Calculated properties

[r2SCAN] KTa3O5F6 (P-6): cell volume per atom = 17.1 A^3/atom
[r2SCAN] TlPbSe2 (Cmmm): cell volume per atom = 28.8 A^3/atom
[r2SCAN] Ba3ZrO5 (Immm): cell volume per atom = 18.1 A^3/atom
[r2SCAN] CsCrTe2 (R-3m): cell volume per atom = 32.9 A^3/atom
[r2SCAN] HfTiTc (Cmcm): cell volume per atom = 17.4 A^3/atom
[r²SCAN+rVV10] α-Hg3S2Cl2: cell volume per atom = 25.5 A^3/atom; vs measured: volume = 25.52 Å³/atom (diffraction)
[r²SCAN+rVV10] Cs2SiCl6 (Fm-3m): cell volume per atom = 28.5 A^3/atom
[r2SCAN] Ca2HgN (Cmcm): cell volume per atom = 21.4 A^3/atom
[r2SCAN] Co4As3P9 (R3): cell volume per atom = 14.9 A^3/atom
[r²SCAN+rVV10] Tl3Te4Br (P4/mmm): cell volume per atom = 34.8 A^3/atom
[r²SCAN+rVV10] BaCu2Sb2 (P4/nmm): cell volume per atom = 23.2 A^3/atom
[r²SCAN+rVV10] Hg2InNbF6 (R3): cell volume per atom = 17.6 A^3/atom
[r²SCAN+rVV10] Ba2GeBr (Pnma): cell volume per atom = 34.9 A^3/atom
[r²SCANh] Cs2K2Nb4S11 (C2): cell volume per atom = 29.3 A^3/atom
[r2SCAN] Ra2TiO4 (C2/m): cell volume per atom = 19.0 A^3/atom
[r2SCAN] Sr2ThMn2As4 (R-3m): cell volume per atom = 26.1 A^3/atom